Calculated properties

Q: What does hybrid DFT (HSE06) give for wurtzite cadmium sulphide (+1.5% shear, axes [0001] and [11-20])?
A: The calculated band-gap energy is 2.18 eV.
In the lab, unstrained CdS (P63mc) shows a band gap of 2.58 eV (at 1.3 K).

Q: What does PET-OMAD-S (machine-learned potential) give for Nb3Ta2Mo2 (R-3m) (remark: without LO-TO splitting)?
A: The highest optical phonon frequency at Γ is 216 cm⁻¹.

Task: estimate the PET-MAD-S 1.6+D3(BJ) (machine-learned potential) result for C6H22Br4N2Sn (P-1).
Answer: lowest ω_opt(Γ) (< 0 if imaginary) 34.80 cm⁻¹

Q: What does hybrid DFT (HSE06) give for Pb2Zn2SSe3 (R3m) (fixed Pb2Cd2SSe3 cell)?
A: The calculated min. direct gap is 1.784 eV.

Task: estimate the MS-PBEl result for manganese aluminum (P4/mmm) (-2.25% [001] uniaxial strain, lateral dimensions fixed).
Answer: calculated band-gap energy 0.00 eV

Q: What does r2SCAN+D4 give for CCl3F3Si (C2/m)?
A: The CBM effective mass is 2.10 m_e.

Q: What does DFT-PBEsol give for CaPt2As (I-42d) (fixed BaPt2As cell)?
A: The electronic density of states near the Fermi level (within about 0.2 eV) is 0.423 states/eV per atom.

Q: What does hybrid DFT (HSE06) give for GdPdSn (P-62m)?
A: The electronic density of states near the Fermi level (within about 0.2 eV) is 0.269 states/eV per atom, the spin polarization around the Fermi energy is 1.10 %, the G_Hill is 49.13 GPa, the Young's modulus E in the Hill approximation is 126.4 GPa, the elastic stiffness constant C11 is 162.1 GPa and the elastic stiffness constant C12 is 57.73 GPa.

Task: estimate the PET-OMat-S (machine-learned potential) result for Ti4AlSiC2 (P-6m2).
Answer: K0 148 GPa

Q: What does hybrid DFT (HSE06) give for Pd5Sn (Pmmn) (on the lattice of Pd5Al)?
A: The electronic density of states near the Fermi level (within about 0.4 eV) is 0.410 states/eV per atom.

Task: estimate the DFT (r2SCAN) result for Co2PdGeSi2 (P4/mmm) (12 GPa).
Answer: magnetic moment 0.24 μB/atom

Task: estimate the DFT (r2SCAN) result for Ca4Ir2Rh2AlGa (C2) (remark: doubtful: it includes the strain energy of another functional's geometry).
Answer: E_form -0.66 eV atom⁻¹

Task: estimate the hybrid DFT (HSE06) result for SrPb5Te6 (C2/m) (biaxially strained by -3% in the (001) plane).
Answer: distance from Sr to its farthest first-shell neighbor 3.285 angstrom and ε⊥ (normal to the (001) plane) 3.142 %

Q: What does DFT-PBEsol give for ordered YP0.2As0.8 (Immm) (biaxially strained by +2.4% in the (001) plane)?
A: The atomic volume is 24.1 Å^3/atom.

Task: estimate the DFT (r2SCAN) result for CrTi3C2N2 (P-6m2).
Answer: calculated band-gap energy 0.00 eV

Task: estimate the DFT (r2SCAN) result for Ga2Mg5Bi (I4/mmm) (biaxially strained by -0.8% in the (001) plane).
Answer: atomic volume 21.3 Å^3/atom

Q: What does TPSS give for LaNiIn (P-62m) (remark: doubtful: it includes the strain energy of another functional's geometry)?
A: The E_form is -0.45 eV atom⁻¹.

Task: estimate the N12 result for CaGaAlSe3Te (P1).
Answer: E_form -0.87 eV atom⁻¹

Task: estimate the MACE-MPA-0 (machine-learned potential) result for AlB2-type CrB2 (P6/mmm) (+1% biaxial strain in the (0001) plane).
Answer: atomic volume 7.6 Å^3/atom
When unstrained CrB2 (P6/mmm) is measured, the volume is 7.82 Å³/atom (diffraction).

Task: estimate the hybrid DFT (HSE06) result for Li2AgF3 (P-3m1) (3 GPa).
Answer: unit-cell edge length a 2.912 angstrom, lattice constant c 7.997 angstrom, calculated density 5.054 g cm⁻³, average nearest-neighbor distance 2.081 angstrom, shortest F nearest-neighbour distance 2.002 angstrom and distance from F to its farthest first-shell neighbor 2.024 angstrom

Task: estimate the DFT (LDA) result for φ-AgIn2 (I4/mcm).
Answer: electronic density of states near the Fermi level (within about 0.2 eV) 0.380 states/eV per atom

Q: What does PET-OMat-S (machine-learned potential) give for HfWO5 (Pm) (remark: without LO-TO splitting)?
A: The highest optical phonon frequency at Γ is 896 cm⁻¹.

Task: estimate the hybrid DFT (HSE06) result for Zr2Hf2S7Se (Cm) (2 GPa).
Answer: distance from Hf to its farthest first-shell neighbor 2.659 angstrom and volumetric strain -4.033 %

Task: estimate the PET-OMAD-S (machine-learned potential) result for MgHg2Be2Se5 (I-4m2) (remark: without LO-TO splitting).
Answer: highest optical phonon frequency at Γ 507 cm⁻¹

Task: estimate the AM05 result for ordered WSi1.5Ge0.5 (Amm2) (remark: doubtful: it includes the strain energy of another functional's geometry).
Answer: E_form -0.08 eV atom⁻¹

Q: What does DFT (r2SCAN) give for Pb3STe2 (Immm) (biaxially strained by +3% in the (010) plane)?
A: The atomic volume is 33.9 Å^3/atom.

Q: What does hybrid DFT (HSE06) give for Pd3Ni2 (C2/c) (alternating spin-up and spin-down (001) planes)?
A: The magnetic moment is 0.00 μB/atom.

Task: estimate the DFT-PBEsol result for Sr2Zr2N5 (P4/mmm).
Answer: elastic stiffness constant C33 152.3 GPa, elastic stiffness constant C44 48.94 GPa, Poisson's ratio (Hill) 0.350, polycrystalline P-wave velocity 5.862 km s⁻¹, polycrystalline transverse sound velocity 2.813 km s⁻¹ and elastic Debye temperature θD 373.4 K

Task: estimate the TASK result for CsRb2ReO4 (I-42m) (remark: doubtful).
Answer: CBM effective mass 1.71 m_e

Task: estimate the rVV10 result for W2N3Cl3 (Pm) (remark: without LO-TO splitting).
Answer: highest optical phonon frequency at Γ 810 cm⁻¹

Q: What does hybrid DFT (HSE06) give for wolframite nickel(II) tungstate (under uniaxial strain of +3% in the [010] direction)?
A: The magnetic moment is 0.33 μB/atom.

Task: estimate the DFT-PBEsol result for WMoGeSi3 (P4mm).
Answer: calculated band-gap energy 0.00 eV